Calculated properties

1. tetragonal Pb₄SnS₃Se₂ [I4/mmm], +2% uniaxial strain along [110]: PET-MAD-S 1.6 (machine-learned potential) strain-induced change in total energy 3.606 meV per atom, uniaxial tensile stress (negative in compression) 2.061 GPa
2. rhombohedral Ga₂B₂P₃Sb [R3m]: TASK CBM effective mass 0.22 mₑ
3. triclinic C₆H₄ClNO₂ [P1], at 2 GPa: LDA calculated Eg 2.89 eV
4. EuAu [Cmcm], +1.6% biaxial strain in the (001) plane: GGA-PBEsol cell volume per atom 26.0 Å3/atom
5. tetragonal Lu₃Ru₂Al [P4/mmm], -2.4% biaxial strain in the (001) plane: PBEsol+DMFT max. long-lived d moment (PM state) 0.068 μ_B, highest instantaneous on-site magnetic moment of the d electrons 1.439 μ_B, quasiparticle mass enhancement 1.056
6. triclinic CuAgZnBr₄ [P1], P1 order with 50% unlike pairs: GGA-PBEsol ΔE vs. P222 order 18.10 meV per atom
7. m-LaNbO₄, +2.25% shear strain between [100] and [010]: DSH calculated Eg 6.71 eV; vs expt.: unstrained LaNbO4 (monoclinic fergusonite, C2/c): band gap 4.35 eV (powder, UV-vis diffuse reflectance)
8. Ga3InAs4 [P3m1]: r²SCAN ΔHf -0.41 eV atom⁻¹